{"formula": "AuCo2Se4", "sg": "I4_1/amd", "case": "Cl_{Se}, sublattice concentration 1/16", "xc": "PBEsol", "density of states within about 0.4 eV of the Fermi level [states/eV per atom]": 0.459}
{"formula": "PtInF6", "sg": "P-1", "xc": "r2SCAN", "remark": "doubtful: the average over energy may be far from the value at the Fermi level itself, and can even change the other way", "density of states within about 0.4 eV of the Fermi level [states/eV per atom]": 0.336}
{"formula": "Co2NiAl5", "sg": "R-3m", "case": "Hg substituting for Al (site 3 of 3), 20% Hg", "xc": "PBEsol", "density of states within about 0.4 eV of the Fermi level [states/eV per atom]": 0.821, "spin polarisation near the Fermi level [%]": -45.65, "net spin moment of the cell [μB]": 3.13, "largest spin moment on one atom [μB]": 1.302}
{"formula": "Fe3SnC", "sg": "Pm-3m", "case": "Pb substituting for Sn, 1 in 8", "xc": "PBEsol", "density of states within about 0.4 eV of the Fermi level [states/eV per atom]": 1.108, "spin polarisation near the Fermi level [%]": -0.14, "net spin moment of the cell [μB]": 0.262, "largest spin moment on one atom [μB]": 0.244}
{"formula": "NbTaCN", "sg": "P3m1", "case": "F_{N}, 25% F doping", "xc": "PBEsol", "density of states within about 0.4 eV of the Fermi level [states/eV per atom]": 0.386}
{"formula": "Cu3AsS2Se2", "sg": "C2", "case": "Sn_{As}, sublattice concentration 1/4", "xc": "r2SCAN", "density of states within about 0.4 eV of the Fermi level [states/eV per atom]": 0.344}
{"formula": "Mg3ZnAl3", "sg": "P63/m", "xc": "vdW-DF2", "remark": "doubtful", "density of states within about 0.4 eV of the Fermi level [states/eV per atom]": 0.370}
{"formula": "ZnCu4Ca2Ge3", "sg": "P-4m2", "case": "Zn_{Cu}[0] (site 2 of 3), 30-atom host supercell", "xc": "PBEsol", "density of states within about 0.4 eV of the Fermi level [states/eV per atom]": 0.391}
{"formula": "Ni2PtCo3Fe6", "sg": "P4/mmm", "xc": "r2SCAN", "density of states within about 0.4 eV of the Fermi level [states/eV per atom]": 0.663, "spin polarisation near the Fermi level [%]": -58.12, "largest spin moment on one atom [μB]": 3.044}
{"formula": "Zn3Ba4Ge", "sg": "Pmm2", "xc": "r2SCAN+D3(BJ)", "density of states within about 0.4 eV of the Fermi level [states/eV per atom]": 0.849}
{"formula": "Ga3ZnRh4La2", "sg": "P-4m2", "case": "Al_{Zn}, sublattice concentration 1/4", "xc": "r2SCAN", "density of states within about 0.4 eV of the Fermi level [states/eV per atom]": 0.477}
{"formula": "rock salt NbC", "sg": "Fm-3m", "case": "Rh_{Nb}, sublattice concentration 1/27", "xc": "LDA", "density of states within about 0.4 eV of the Fermi level [states/eV per atom]": 0.410}
{"formula": "PdF2", "sg": "Pa-3", "case": "Al_{Pd}, sublattice concentration 1/8", "xc": "PBEsol", "density of states within about 0.4 eV of the Fermi level [states/eV per atom]": 0.780}
{"formula": "EuHg", "sg": "Pm-3m", "case": "neutral Hg-on-Eu antisite, 32-atom cell", "xc": "r2SCAN", "remark": "doubtful", "density of states within about 0.4 eV of the Fermi level [states/eV per atom]": 2.072}
{"formula": "Al3BN2P2", "sg": "P3m1", "xc": "r2SCAN+rVV10", "density of states within about 0.4 eV of the Fermi level [states/eV per atom]": 0.043}
{"formula": "Ag2TiF8", "sg": "P-3m1", "xc": "PBEsol", "density of states within about 0.4 eV of the Fermi level [states/eV per atom]": 0.189}
{"formula": "Be4B", "sg": "P4/nmm", "case": "v_{B}[0], 40-atom host supercell", "xc": "PBEsol", "density of states within about 0.4 eV of the Fermi level [states/eV per atom]": 0.131}
{"formula": "Zn6CuHf2", "sg": "P-3m1", "xc": "HSE06", "density of states within about 0.4 eV of the Fermi level [states/eV per atom]": 0.496}
{"formula": "NiAu6Cu5", "sg": "Immm", "xc": "r2SCAN", "density of states within about 0.4 eV of the Fermi level [states/eV per atom]": 0.380}
{"formula": "RuNiBaGe2", "sg": "I-4m2", "xc": "r2SCAN", "density of states within about 0.4 eV of the Fermi level [states/eV per atom]": 0.349}
{"formula": "In4SnMgSe8", "sg": "R3m", "case": "v_{In}[0] (6-fold site), 28-atom host supercell", "xc": "HSE06", "density of states within about 0.4 eV of the Fermi level [states/eV per atom]": 0.114}
{"formula": "NiIr2", "sg": "I4/mmm", "xc": "AM05", "density of states within about 0.4 eV of the Fermi level [states/eV per atom]": 1.298}
{"formula": "Hf4GaSnN2", "sg": "P-6m2", "case": "neutral O interstitial, 32-atom cell", "xc": "r2SCAN", "density of states within about 0.4 eV of the Fermi level [states/eV per atom]": 0.325}
{"formula": "anti-CdI2-type Ti2O", "sg": "P-3m1", "case": "N_{O}, 25% N doping", "xc": "r2SCAN+rVV10", "remark": "doubtful: the average over energy may be far from the value at the Fermi level itself, and can even change the other way", "density of states within about 0.4 eV of the Fermi level [states/eV per atom]": 0.395}
{"formula": "Ga3AgSr2", "sg": "Fmmm", "case": "Al_{Ga} (site 1 of 2), sublattice concentration 1/18", "xc": "HSE06", "density of states within about 0.4 eV of the Fermi level [states/eV per atom]": 0.476}
{"formula": "Co2MnGe", "sg": "Fm-3m", "xc": "HSE12", "density of states within about 0.4 eV of the Fermi level [states/eV per atom]": 0.390, "spin polarisation near the Fermi level [%]": -49.74, "largest spin moment on one atom [μB]": 4.122, "lab value": "ordered moment 3.25 μB (for Mn, XMCD)"}
{"formula": "Ba4Ge2O", "sg": "P2_1/m", "case": "Pb_{Ge} (site 1 of 2), sublattice concentration 1/8", "xc": "HSE06", "density of states within about 0.4 eV of the Fermi level [states/eV per atom]": 0.204}
{"formula": "InSc2S", "sg": "R-3m", "xc": "HSEsol", "density of states within about 0.4 eV of the Fermi level [states/eV per atom]": 0.378}
{"formula": "Ca4AlSn3", "sg": "C2/c", "case": "Zr substituting for Ca, 1 in 16", "xc": "LDA", "density of states within about 0.4 eV of the Fermi level [states/eV per atom]": 0.365}
{"formula": "Ru3PtPd2Si3", "sg": "Pm", "xc": "BEEF-vdW", "density of states within about 0.4 eV of the Fermi level [states/eV per atom]": 0.696}
{"formula": "Sc4C2SSe", "sg": "P-6m2", "xc": "N12", "density of states within about 0.4 eV of the Fermi level [states/eV per atom]": 0.120}
{"formula": "PdNi2Sn", "sg": "P4/mmm", "xc": "LDA (VWN)", "density of states within about 0.4 eV of the Fermi level [states/eV per atom]": 0.771}